DFT results

GeN2PTi4 (#187) by r2SCAN-L → DOS within ~0.2 eV of EF 0.467 states/eV per atom
AgMgPtZn (#216) by rMS-RPBEl → DOS within ~0.2 eV of EF 0.310 states/eV per atom, average band velocity magnitude at EF 10.69 10⁵ m/s
SrLaZr2O6 (I-42m), on the lattice of SrLaTi2O6 by r2SCAN-L → DOS within ~0.2 eV of EF 0.313 states/eV per atom
Hf2MoPd (#225) by r2SCAN → DOS within ~0.2 eV of EF 0.379 states/eV per atom, average band velocity magnitude at EF 4.433 10⁵ m/s, orientationally averaged unscreened plasma frequency 3.731 eV, orientation-averaged ρλ product 17.85 10⁻¹⁶ Ω m²
As2W (#12), under biaxial strain of +2.4% in the (010) plane, other dimensions fixed by LDA → DOS within ~0.2 eV of EF 0.445 states/eV per atom
MoPt (#123) by HSE06 → DOS within ~0.2 eV of EF 0.671 states/eV per atom, average band velocity magnitude at EF 5.311 10⁵ m/s
Ag2GaGeSr (#107) by PBEsol → DOS within ~0.2 eV of EF 0.396 states/eV per atom, isotropic shear modulus μ (Hill approximation) 28.42 GPa, E_VRH 74.97 GPa, elastic tensor component C11 119.8 GPa, elastic tensor component C12 22.64 GPa, elastic tensor component C13 58.51 GPa
Nb4TiCN4 (P-6m2) by PBEsol → DOS within ~0.2 eV of EF 0.460 states/eV per atom, isotropic shear modulus μ (Hill approximation) 190.9 GPa, E_VRH 475.7 GPa, elastic tensor component C11 560.3 GPa, elastic tensor component C12 198.7 GPa, elastic tensor component C13 124.7 GPa [experiment: Nb4TiCN4 (alloy, Fm-3m): Young's modulus 460 GPa (sound velocity)]
HgLaOSb (#129), fixed LaHgAsO cell by HSE06 → DOS within ~0.2 eV of EF 0.019 states/eV per atom
CrHf2N3 (#71), under biaxial strain of +1.5% in the (001) plane, other dimensions fixed by PBEsol → DOS within ~0.2 eV of EF 0.301 states/eV per atom, spin polarization P close to the Fermi level -24.37 %, maximum local spin moment 2.244 μB, mean in-plane normal stress in the tension-positive convention 8.651 GPa
Co2Ga3Ru (#123) by HSE06 → DOS within ~0.2 eV of EF 0.205 states/eV per atom, isotropic shear modulus μ (Hill approximation) 108.6 GPa, E_VRH 277.1 GPa, elastic tensor component C11 339.5 GPa, elastic tensor component C12 133.1 GPa, elastic tensor component C13 140.7 GPa
CuInY2 (#225) by LAK → DOS within ~0.2 eV of EF 0.607 states/eV per atom, average band velocity magnitude at EF 3.369 10⁵ m/s
Re2MoS4Se2 (P-6m2) by r2SCAN+D3(BJ) → DOS within ~0.2 eV of EF 0.425 states/eV per atom, spin polarization P close to the Fermi level 64.15 %, maximum local spin moment 0.602 μB
MoVS4 (P-6m2) by rMS-RPBEl → DOS within ~0.2 eV of EF 0.149 states/eV per atom, spin polarization P close to the Fermi level -67.01 %, maximum local spin moment 0.977 μB
Mg5Sn2Ti (#21), fixed Mg5TiAl2 cell by PBEsol → DOS within ~0.2 eV of EF 0.583 states/eV per atom, spin polarization P close to the Fermi level 1.53 %, maximum local spin moment 0.809 μB
B3CMo6 (#38) by HSE06 → DOS within ~0.2 eV of EF 0.384 states/eV per atom
PdRuZr4 (#123) by rev-vdW-DF2 → DOS within ~0.2 eV of EF 0.842 states/eV per atom
CaGePtSi2 (#107) by r2SCAN → DOS within ~0.2 eV of EF 0.258 states/eV per atom
Cu4Sb (#87) by r2SCAN → DOS within ~0.2 eV of EF 0.280 states/eV per atom
In2SSc2 (#166), ε_[11-20] = -1.5%, uniaxial by optPBE-vdW → DOS within ~0.2 eV of EF 0.685 states/eV per atom, elastic strain energy 1.306 meV per atom, uniaxial normal stress (compression negative) -1.106 GPa
Ni2TeY2 (#187), -2% (0001) biaxial strain by PBEsol → DOS within ~0.2 eV of EF 1.110 states/eV per atom, elastic strain energy 7.114 meV per atom, mean in-plane normal stress in the tension-positive convention -2.780 GPa
La2TeS (R-3m) by optB88-vdW → DOS within ~0.2 eV of EF 0.418 states/eV per atom, average band velocity magnitude at EF 3.417 10⁵ m/s
AlCo3Ge2 (P6/mmm) by r2SCAN+rVV10 → DOS within ~0.2 eV of EF 0.643 states/eV per atom, spin polarization P close to the Fermi level -52.54 %, maximum local spin moment 0.220 μB
C2N3Nb2W3 (#187) by SCAN → DOS within ~0.2 eV of EF 0.233 states/eV per atom
LaIr3Pt2 (P6/mmm) by PBEsol+U → DOS within ~0.2 eV of EF 0.825 states/eV per atom
TaW7 (#123) by LDA (remark: doubtful) → DOS within ~0.2 eV of EF 0.373 states/eV per atom
C15 Co2Ti, applied [001]–[110] shear of +1.8% by HSE06 → DOS within ~0.2 eV of EF 0.956 states/eV per atom, elastic strain energy -0.273 meV per atom, shear stress 1.151 GPa
AsGa5N2Sb2 (#160) by r2SCAN → DOS within ~0.2 eV of EF 0.140 states/eV per atom, elastic tensor component C11 79.73 GPa, elastic tensor component C12 81.56 GPa, elastic tensor component C13 45.78 GPa, elastic tensor component C33 162.4 GPa, elastic tensor component C44 31.30 GPa
A15 Nb3Os by LDA → DOS within ~0.2 eV of EF 0.666 states/eV per atom
LaY2NC2 (P-3m1), +1% biaxial strain in the (0001) plane by PBEsol → DOS within ~0.2 eV of EF 1.108 states/eV per atom, elastic strain energy 2.451 meV per atom, mean in-plane normal stress in the tension-positive convention 2.275 GPa
CuGa2Pt (#119) by SCAN+rVV10 → DOS within ~0.2 eV of EF 0.181 states/eV per atom, average band velocity magnitude at EF 9.764 10⁵ m/s
W5Ru3 (P-4m2) by r2SCAN (remark: doubtful) → DOS within ~0.2 eV of EF 0.858 states/eV per atom